Simulation summary

tetragonal MgAg2SnTe4 in I-4
functional: r2SCAN meta-GGA
remark: without LO-TO splitting
ω_max(Γ): 246 1/cm

IrRhCdPb in F-43m
functional: PET-OMat-S (machine-learned potential)
remark: without LO-TO splitting
ω_max(Γ): 149 1/cm

orthorhombic Sr3PbO4 in Amm2
functional: DFT-LDA
remark: without LO-TO splitting
ω_max(Γ): 305 1/cm

LaPdIn2Si in Imm2
functional: r2SCAN meta-GGA
remark: without LO-TO splitting
ω_max(Γ): 317 1/cm

cubic WMoNiAl in F-43m
functional: SOGGA11
remark: without LO-TO splitting
ω_max(Γ): 287 1/cm

NiAs-type magnesium selenide in P63/mmc, +0.75% biaxial strain in the (0001) plane
functional: DFT (PBEsol)
remark: without LO-TO splitting
ω_max(Γ): 368 1/cm

orthorhombic TiZr2Pt in Ama2
functional: PET-OMAD-S (machine-learned potential)
remark: without LO-TO splitting
ω_max(Γ): 266 1/cm

rhombohedral calcium diiodide in R-3m
functional: rev-vdW-DF2
remark: without LO-TO splitting
ω_max(Γ): 203 1/cm

orthorhombic NaO2Cl in Cmcm
functional: r2SCAN+D4
remark: without LO-TO splitting
ω_max(Γ): 827 1/cm

zinc-blende cadmium(II) sulfide
functional: DFT (PBEsol)
remark: without LO-TO splitting
ω_max(Γ): 233 1/cm
lab value: CdS (F-43m): highest zone-centre phonon = 246 cm⁻¹ (film, 4.1 nm, 100 K, in situ resonant Raman)

cubic Ba2HfTaO6 in Fm-3m
functional: PET-OMAD-S (machine-learned potential)
remark: without LO-TO splitting
ω_max(Γ): 774 1/cm

cubic ScHfRuCu in F-43m
functional: HSE06 hybrid DFT
remark: without LO-TO splitting
ω_max(Γ): 245 1/cm

RbZnAs in P-6m2
functional: DFT (PBEsol)
remark: without LO-TO splitting
ω_max(Γ): 236 1/cm

Ba2LiMgAu4Zn4 in C2/m
functional: r2SCAN meta-GGA
remark: without LO-TO splitting
ω_max(Γ): 287 1/cm

orthorhombic BaCaCdTe3 in Cmcm
functional: SevenNet-l3i5 (machine-learned potential)
remark: without LO-TO splitting
ω_max(Γ): 152 1/cm

trigonal MgZn2F6 in P-31m, at 16 GPa
functional: r2SCAN meta-GGA
remark: without LO-TO splitting
ω_max(Γ): 572 1/cm

ω-columbium in P6/mmm, +3% uniaxial strain along [1-100]
functional: GFN1-xTB (tight binding)
remark: without LO-TO splitting
ω_max(Γ): 142 1/cm

Ga2AlNP2 in Imm2
functional: N12
remark: without LO-TO splitting
ω_max(Γ): 520 1/cm

tetragonal RuCo8 in I4/mmm
functional: MACE-MPA-0 (machine-learned potential)
remark: without LO-TO splitting
ω_max(Γ): 226 1/cm

rhombohedral ordered In0.75Ga0.25Se0.5S0.5 in R3m, at 1.5 GPa
functional: r2SCAN+D3(BJ)
remark: without LO-TO splitting
ω_max(Γ): 300 1/cm

cubic ZrAuCu4 in F-43m
functional: PET-MAD-S 1.6 (machine-learned potential)
remark: without LO-TO splitting
ω_max(Γ): 337 1/cm

anatase hafnium dioxide in I41/amd, -1% uniaxial strain along [001]
functional: DFT (PBEsol)
remark: without LO-TO splitting
ω_max(Γ): 655 1/cm
lab value: unstrained HfO2 (P21/c): highest zone-centre phonon = 773 cm⁻¹ (Raman scattering)

trigonal Al6As5Sb in P3m1
functional: GFN1-xTB (tight binding)
remark: without LO-TO splitting
ω_max(Γ): 410 1/cm

orthorhombic Li5AgCu4 in Cmmm, -2.25% uniaxial strain along [100]
functional: DFT (PBEsol)
remark: without LO-TO splitting
ω_max(Γ): 456 1/cm